At the HSE06+D3(BJ) level, Cl6 Mg1 Zn2 (C2/m) (in the MgCd₂Cl₆ lattice) shows a computed band gap of 5.34 eV. At the r²SCANh level, Cs4Sn3PbSb4 (P3m1) (-1.6% biaxial strain in the (10-10) plane) shows a computed band gap of 0.55 eV. According to HISS, RhIn2 (Fm-3m) has a computed band gap of 0.00 eV. According to BLYP, As1 Nb1 Si1 (P4/nmm) has a computed band gap of 0.00 eV. In experiments on it, the band gap is 0 eV (a metal, no gap). According to revTPSS, Al4AsSb3 (Amm2) (at 2 GPa) has a computed band gap of 0.64 eV. At the r²SCAN+rVV10 level, B6 Ta1 W2 (R3̄m) shows a computed band gap of 0.00 eV. According to HSE06, ferroelectric LiNbO3 (R3c) (at 12 GPa) has a computed band gap of 5.22 eV. Measurements on LiNbO3 (R3c) at ambient pressure find an optical gap of 3.8 eV (single crystal, onset of fundamental absorption, approximate). According to HSE06, Ag2 S2 Se2 Si1 Zn1 (Fmm2) (in the Ag₂ZnGeS₂Se₂ lattice) has a computed band gap of 1.51 eV.